{"compound": "potassium metatitanate", "space_group": "Cmc21", "method": "r2SCANh", "mean atomic volume [Å³/atom]": 18.9}
{"compound": "fluorite-type ScH2", "space_group": "Fm-3m", "method": "DFT-r2SCAN", "mean atomic volume [Å³/atom]": 9.0, "observed": "volume 9.12 Å³/atom (diffraction)"}